First-principles data

## Sn2AuPt9 (P4/mmm, #123)
HSE06 results
bulk modulus B0: 227 GPa

## RhBaO6Cl (P312, #149)
PBEsol results
remark: doubtful
total (electronic + ionic) dielectric constant: 21.6

## MnTiSe4 (C2/m, #12)
r2SCAN results
remark: doubtful: it includes the strain energy of another functional's geometry
enthalpy of formation: -0.96 eV per atom

## Cu2BiLaO4 (P-3m1, #164)
GAM results
elastic constant C13: 66.79 GPa
elastic constant C33: 175.9 GPa
elastic constant C44: 12.42 GPa
Poisson's ratio νH in the Hill approximation: 0.371
polycrystalline longitudinal elastic wave velocity vl: 4.529 km s⁻¹
polycrystalline shear wave velocity: 2.050 km s⁻¹

## Cu3Mg2Si (R-3m, #166)
PBEsol results
atomic volume: 14.0 Å^3/atom

## B4NAsSb2 (P3m1, #156)
OFR2 results
average DOS within approximately ±0.2 eV of the Fermi level: 0.162 states/eV per atom

## TiCaBr5 (C2/c, #15)
N12 results
highest spin moment of any atom: 0.871 Bohr magnetons

## C4H15B11Br6Ge (P-1, #2)
r2SCAN+rVV10 results
atomic volume: 13.2 Å^3/atom

## Li2BaGeS4 (I-4, #82)
PBEsol results
atomic volume: 25.2 Å^3/atom

## Ga3Co2Mn (P4/mmm, #123), at 8 GPa
BEEF-vdW results
average DOS within approximately ±0.2 eV of the Fermi level: 0.413 states/eV per atom
DOS spin polarization near EF: -4.69 %
highest spin moment of any atom: 2.230 Bohr magnetons

## NiRh3 (R-3m, #166), on the lattice of Co3Ni
LDA results
net magnetization: 0.00 Bohr magnetons per atom

## Fe2Sr3O4F2 (I4/mmm, #139)
PET-OMat-S (machine-learned potential) results
lowest optical phonon frequency at Γ (imaginary shown as negative): -74.66 cm^-1

## Al4ZrGeSe10 (Amm2)
SevenNet-0 (machine-learned potential) results
remark: without LO-TO splitting
highest optical phonon frequency at Γ: 338 cm^-1

## Rb2SiH5F (I4mm, #107)
SCAN results
electron effective mass: 0.57 mₑ

## BiCu6SbSe8 (Amm2, #38), +1.2% biaxial strain in the (001) plane
r2SCAN results
atomic volume: 23.3 Å^3/atom

## ordered CdSe0.125S0.375Te0.5 (C2, #5)
Stillinger-Weber (force field) results
atomic volume: 29.5 Å^3/atom

## Ga2Mg2O2Se3 (P-3m1, #164)
PBEsol+D3(BJ) results
enthalpy of formation: -1.33 eV per atom

## Ru2Mo3V4 (P-3m1, #164), at 4 GPa
r2SCAN results
volume strain εV: -1.488 %

## Fe3B (Pnma), +1% biaxial strain in the (010) plane
HSE06 results
average DOS within approximately ±0.4 eV of the Fermi level: 0.265 states/eV per atom
DOS spin polarization near EF: -25.85 %
highest spin moment of any atom: 2.947 Bohr magnetons

## PuNa3O4 (Fmmm, #69), +3.6% biaxial strain in the (001) plane
PBE0 results
atomic volume: 13.9 Å^3/atom
measured: unstrained PuNa3O4 (Fmmm): volume = 13.32 Å³/atom (298 K, diffraction)

## Mg4RbSb3 (P4/mmm, #123), +1% uniaxial strain along [001], other dimensions held
AM05 results
electron effective mass: 0.38 mₑ

## InAl3P4 (Amm2), +2% biaxial strain in the (100) plane
WC results
atomic volume: 22.6 Å^3/atom

## MgCu2HfSe4 (I-4)
HSE06 results
calculated minimum direct band gap: 2.882 eV

## Ti2Ir3Ni2Al3 (P4mm)
PET-OMat-S (machine-learned potential) results
elastic constant C44: 88.05 GPa
Poisson's ratio νH in the Hill approximation: 0.316
polycrystalline longitudinal elastic wave velocity vl: 5.353 km s⁻¹
polycrystalline shear wave velocity: 2.777 km s⁻¹
Debye temperature derived from elastic moduli: 387.3 K

## In2Ga2PAs3 (F-43m)
revTPSS results
remark: doubtful: it includes the strain energy of another functional's geometry
enthalpy of formation: -0.21 eV per atom

## CdK2H4 (I4/mmm, #139)
LAK results
calculated band-gap energy: 1.94 eV

## Ba2HgSbBi (Cmc2_1, #36), -0.75% biaxial strain in the (001) plane
N12 results
calculated band-gap energy: 0.00 eV

## SiH8 (I-4m2, #119), at 1 GPa
HSE06+D3 results
unit cell dimension a: 5.046 Å
lattice constant c: 7.000 Å
ρ: 0.673 g/cm^3
mean NN distance: 1.153 Å
minimum first-shell distance around Si: 1.480 Å
longest Si bond length in the first coordination shell: 1.480 Å

## C4Cl4S3 (P-1, #2), at 3 GPa
rVV10 results
orientationally averaged effective hole mass (harmonic average): 3.248 mₑ

## AlPdMg2 (P4/mmm, #123)
r2SCAN results
bulk modulus B0: 84 GPa

## Co5CuGe3 (P6_3/mcm, #193)
WC results
net magnetization: 0.21 Bohr magnetons per atom

## GaZnMg4 (P4/mmm, #123)
optB88-vdW results
average DOS within approximately ±0.2 eV of the Fermi level: 0.377 states/eV per atom